At the evGW0 level, scheelite F4LiY (at the r²SCAN equilibrium geometry) shows a calculated direct gap Eg^dir of 13.07 eV. In the lab, it shows a band gap of 10.0 eV (scheelite).
According to G₀W₀@r2SCAN, plus r2SCAN's shift by spin-orbit coupling, rock-salt RbF [Fm-3m] (on the r2SCAN structure) has a calculated direct gap Eg^dir of 9.95 eV. In the lab, RbF (Fm-3m) shows a band gap of 10.3 eV (rock salt, mostly low-temperature values).
According to HISS, wurtzite AlN [P6_3mc, hexagonal] (at the r²SCAN equilibrium geometry) has a calculated direct gap Eg^dir of 6.62 eV. Measurements on it find a band gap of 6.2 eV (adamantine, 300 K).
At the HSEsol level, In4Te3 [Pnnm, orthorhombic] shows a calculated direct gap Eg^dir of 0.52 eV. In experiments on it, the band gap is 0.48 eV.
At the QSGW with the vertex level, Li2SO4·H2O [P2_1, monoclinic] (at the r²SCAN equilibrium geometry) shows a calculated direct gap Eg^dir of 10.94 eV.
At the DD-RSH-CAM with spin-orbit coupling level, O3SrZr [Pnma, orthorhombic] (at the r²SCAN equilibrium geometry) shows a calculated direct gap Eg^dir of 6.65 eV.
According to MS2, P-phase NaNbO3 [Pbcm, orthorhombic] has a calculated direct gap Eg^dir of 2.73 eV. Experimentally, NaNbO3 (Pbcm) has a smallest direct gap of 4.45 eV (295 K, spectroscopic ellipsometry).
At the DD-r2SCANH with spin-orbit coupling level, rock-salt SSr (after r2SCAN+rVV10 structural relaxation) shows a calculated direct gap Eg^dir of 4.77 eV. Measurements on it find a smallest direct gap of 4.83 eV (NaCl structure, 2 K, at X).
At the GGA-PBEsol level, CdCsInTe3 [C2/c, monoclinic] shows a calculated direct gap Eg^dir of 1.26 eV. As measured, CdCsInTe3 (C2/c) has a band gap of 1.78 eV (direct).
According to G₀W₀@r2SCAN, orthorhombic PdSe2 (at the r²SCAN equilibrium geometry) has a calculated direct gap Eg^dir of 1.42 eV.
According to HISS, Ba2InSbSe5 [Cmc21] (on the r2SCAN+rVV10 structure) has a calculated direct gap Eg^dir of 2.32 eV.
At the r2SCAN0 level, ClNa3O4W [P4/nmm, tetragonal] (at the r²SCAN equilibrium geometry) shows a calculated direct gap Eg^dir of 7.39 eV.